Computed values

Formula, Symmetry, System, Theory, Calculated smallest direct gap [eV], experiment
lithium titanium oxide Li4TiO4, "Cmcm, No. 63", -, WC, 4.689, -
Na4TeO5, "P-1, No. 2", at p = 16 GPa, HSE06@PBE, 4.587, -
GeSi2O6, C222, -2.4% biaxial strain in the (001) plane, HSE06@PBE, 6.538, -
ordered WS0.75Se1.25, "P3m1, No. 156", -, rev-vdW-DF2, 1.285, -
ordered Hf0.5Ti0.5SiO4, "I-4m2, No. 119", -, DFT-PBEsol, 2.780, -
ordered SnS1.75Se0.25, "Pm, No. 6", -, SCAN, 1.133, -
3C-SiC, -, -, DFT-PBE, 4.527, "smallest direct gap 6.0 eV (cubic, 300 K)"
Hf2ZrS2Se4, "Cm, No. 8", -, PBE0@PBE, 2.340, -
ZnSiAs2, "I-42d, No. 122", using the CdSiAs2 cell parameters, HSE06@PBE, 0.999, "unstrained ZnSiAs2 (chalcopyrite, I-42d): smallest direct gap 2.12 eV (300 K, A transition, pseudodirect material)"
In2AlAs3, I-4m2, -2.4% biaxial strain in the (110) plane, HSE06@PBE, 0.757, -
tin tungsten oxide SnWO5, "Pmn21, No. 31", -, DFT-PBE, 1.476, -
α-GeSe, -, -, HSE06@PBE, 1.417, "smallest direct gap 1.15 eV (single crystal, room-temperature absorption)"
rutile MgF2, P42/mnm, -0.5% biaxial strain in the (001) plane, DFT-PBEsol, 6.950, unstrained MgF2 (P42/mnm): band gap 12.2 eV
Ca2ScTaO6, P4/mmm, -, HSE03, 3.127, -
KLiTe, P4/nmm, -, GW (G₀W₀@LDA), 3.651, -
BaZrTi2O7, Imma, -, B3LYP, 4.246, -